DFT results

ferroelectric LiTaO3 in R3c / SevenNet-0+D3(BJ) (machine-learned potential) / volume 10.6 Å^3/atom; vs measured: volume = 10.56 Å³/atom (diffraction)
Ga₂NP in Pmn2₁, orthorhombic, (100) face, 3.5 Å film / PW91 (remark: doubtful: it includes the strain energy of another functional's geometry) / surface energy σ 0.60 J m-2